Simulation summary

formula & symmetry & system & method & remark & result & experiment \\
\hline
Ta2O5 & C2/m & - & rVV10 & - & bulk modulus 201 GPa & - \\
VFe5S8 & Pm & -1.6% biaxial strain in the (001) plane & r²SCAN & - & average volume per atom 15.2 Å3/atom & - \\
NaAlSe2 & I-42d & +1.6% uniaxial strain along [110] & r2SCAN+D3(BJ) & - & computed VBM–CBM gap 3.35 eV & - \\
ordered Hg$_{0.5}$Zn$_{0.5}$SnSb$_2$ & Fmm2, #42 & - & GGA-PBEsol & - & total energy with respect to the I$\bar{4}$-ordered phase 3.661 meV/atom & - \\
LaY$_3$Ge$_2$Mo$_2$O$_{16}$ & C2, #5 & biaxially strained by -1.5% in the (010) plane & HSE & - & computed minimum direct band gap 3.737 eV & - \\
Ag4CuAl3 & P2/m & - & optB86b-vdW & - & average volume per atom 15.8 Å3/atom & - \\
YMn2Ga2 & I4/mmm & - & GGA-PBEsol & not the ground state & ρ$_{calc}$ 6.754 g cm⁻³; mean nearest-neighbour distance 2.563 Å; lattice constant a 3.887 Å; unit-cell parameter c 11.01 Å; ⟨d⟩ from the Ga site to its 5 NNs 2.464 Å & - \\
AgCu$_3$Ga$_3$ & I4mm, #107 & - & HSE & - & computed VBM–CBM gap 0.00 eV & - \\
ScHf$_2$Fe$_9$ & R$\bar{3}$m, #166 & biaxially strained by +4.5% in the (0001) plane & GGA-PBEsol & - & magnetic moment per atom 1.26 μB/atom & - \\
ordered Zr$_{0.5}$Ti$_{0.5}$Co & Fm$\bar{3}$m, #225 & -2.4% equibiaxial strain in (111), other strain components zero & EAM (force field) & - & elastic strain energy 18.50 meV/atom; average of the two in-plane principal stresses (tension taken as positive) -8.675 GPa & - \\
ordered CuS$_{0.5}$Te$_{0.5}$ & I$\bar{4}$2d, #122 & - & r²SCAN & - & average volume per atom 20.7 Å3/atom & - \\
Ca2BiI & P3m1 & - & PBE0 & - & computed VBM–CBM gap 2.69 eV & - \\
CdHg$_2$S$_2$Se & R3m, #160 & - & PET-OMAD-S (machine-learned potential) & - & bulk modulus 55 GPa & - \\
LuAlO$_3$ (lutetium orthoaluminate) & R3m, #160 & - & r²SCAN & - & onset of the high-absorption region (α ≥ 10/μm) 5.886 eV; power reflection coefficient at 589 nm 11.97 %; index of refraction at 589 nm 2.058; k (589 nm) 0.000; index of refraction at 193 nm 2.975; k (193 nm) 0.708 & LuAlO3 (Pnma): refractive index = 1.94 (single crystal, at 365 nm, Ce-activated) \\
SnGeSTe & Pm & +3% uniaxial strain along [010] & r2SCAN0 & - & computed VBM–CBM gap 1.54 eV & - \\
BaPbHf$_2$O$_6$ & Pmm2, #25 & - & TPSS & doubtful & hole eff. mass (directional harmonic avg.) 1.570 m₀ & - \\
TiCu$_2$Al & P4/mmm, #123 & P4/mmm ordering, 33% unlike pairs & GGA-PBEsol & - & near-Fermi-level density of states (DOS, window half-width ≈ 0.4 eV) 0.673 states/eV per atom; spin polarisation near the Fermi level 3.47 %; largest local magnetic moment (spin contribution) 0.492 Bohr magnetons; total energy with respect to the Fm$\bar{3}$m-ordered phase 121.5 meV/atom & - \\
ordered Ga$_{0.75}$Al$_{0.25}$P & Cm, #8 & - & GGA-PBEsol & doubtful & effective mass of electrons 0.35 m₀ & - \\
MgBe$_3$Te$_4$ & P$\bar{4}$3m, #215 & - & r²SCAN & - & bulk modulus 53 GPa & - \\
Y2OsPt3Si4 & P-4m2 & +1.2% biaxial strain in the (001) plane & PET-OMat-S (machine-learned potential) & - & elastic strain energy 3.144 meV/atom; average of the two in-plane principal stresses (tension taken as positive) 2.455 GPa & - \\
KCN & Cc & at 2 GPa & HSE06+BSE & - & E$_b$^exc of the direct-exciton ground state 2.520 eV; first bright exciton energy E$_X$ 4.128 eV; power reflection coefficient at 589 nm 5.505 %; index of refraction at 589 nm 1.613 & KCN (cubic, Fm-3m) at ambient pressure: refractive index = 1.41 (at 589 nm) \\
La$_2$MnZnAs$_2$S$_2$ & P$\bar{4}$m2, #115 & biaxially strained by +0.5% in the (100) plane & HSEsol & - & computed VBM–CBM gap 0.76 eV & - \\
cubic mercury(II) telluride & F$\bar{4}$3m, #216 & - & GGA-PBEsol & - & heat of formation -0.17 eV/atom & formation enthalpy = -7.6 kcal/mol (298 K) \\
Mn$_3$Ga$_2$Si & Cmmm, #65 & cell parameters taken from Mn$_3$Al$_2$Si & DFT-LDA & - & magnetic moment per atom 1.08 μB/atom & - \\
Au$_4$GeSb$_3$ & Pm$\bar{3}$m, #221 & - & GGA-PBEsol & without LO-TO splitting & maximum zone-center phonon frequency (no LO-TO splitting) 150 cm-1 & - \\
CdCoRhO$_4$ & Pnma, #62 & - & PBE+U & - & largest local magnetic moment (spin contribution) 0.000 Bohr magnetons & - \\
PtNi$_7$ & Cmmm, #65 & biaxially strained by +1.6% in the (001) plane & GGA-PBEsol & - & average volume per atom 11.2 Å3/atom & - \\
PtAuSn$_6$ & R$\bar{3}$, #148 & - & r²SCAN & without LO-TO splitting & maximum zone-center phonon frequency (no LO-TO splitting) 169 cm-1 & - \\
TiPd$_2$Ag$_4$ & C2/m, #12 & - & EAM (force field) & doubtful: it relaxed to a cell whose proportions differ from the given one's by over 8%; without LO-TO splitting & maximum zone-center phonon frequency (no LO-TO splitting) 236 cm-1 & - \\
BaNiO3 & Pm-3m & - & GGA-PBEsol & - & average volume per atom 11.7 Å3/atom & BaNiO3 (P63mc): volume = 13.20 Å³/atom (diffraction) \\
TiCo & Pm$\bar{3}$m, #221 & biaxially strained by +1% in the (110) plane & rev-vdW-DF2 & - & near-Fermi-level density of states (DOS, window half-width ≈ 0.2 eV) 1.223 states/eV per atom; ⟨v$_F$⟩ 3.142 10⁵ m/s; spin polarisation near the Fermi level 6.55 %; largest local magnetic moment (spin contribution) 0.671 Bohr magnetons & - \\
VRe & Imma, #74 & - & SOGGA & - & average volume per atom 13.5 Å3/atom & - \\